Calculated properties

formula; space group; method; theoretical band gap [eV]; experiment
MnFeGa2; P4/mmm, tetragonal; r2SCAN; 0.00; -
C16H11BrN2O3; P-1, triclinic; HSE06; 2.85; -
Na3Rh3PuS8; R-3m, rhombohedral; HSE06; 1.69; -
SrMgAu4Sn2; R-3m, rhombohedral; HSE06; 0.00; -
YMgGe; Pnma, orthorhombic; r2SCAN; 0.00; -
Sc3HfPt2; Pmc21, orthorhombic; r2SCAN; 0.00; -
Na2Cu2CrS4; Cm, monoclinic; HSE06; 0.00; -
Co2Ni5Pd; Pbam; HSE06; 0.00; -
SnGe2As4; P-42m; r²SCAN+rVV10; 0.24; -
Ag5S2F; Cm, monoclinic; r2SCAN; 0.00; -
UCoSi2; Cmcm; r2SCAN; 0.00; -
Ba2Y2Zn8O13; Cm, monoclinic; HSE06; 3.21; -
Sr8Ag2Al; Cm; r2SCAN; 0.00; -
K4WO5; P-1, triclinic; HSE06; 4.94; -
ScTiSnC; P-3m1, trigonal; r2SCAN; 0.00; -
Fr2SnCl6; Fm-3m; HSE06; 4.02; -
W2O2Te3Se4Cl8; Cc; HSE06; 1.34; -
ZrPd7; Fm-3m, cubic; r2SCAN; 0.00; -
Ba3P4; Fdd2; HSE06; 1.09; -
Sc6As2Te3Se; C2/m; HSE06; 0.00; -
Ag3UI2F6; C2/m, monoclinic; HSE06; 2.89; -
InCmBr6; C2, monoclinic; HSE06; 3.56; -
RbCuRhCl6; C2, monoclinic; HSE06; 2.41; -
CuAlBr3Cl; P1; r²SCAN+rVV10; 2.94; CuAlBr3Cl (alloy, P-42c): optical gap 4.39 eV (diffuse reflectance onset)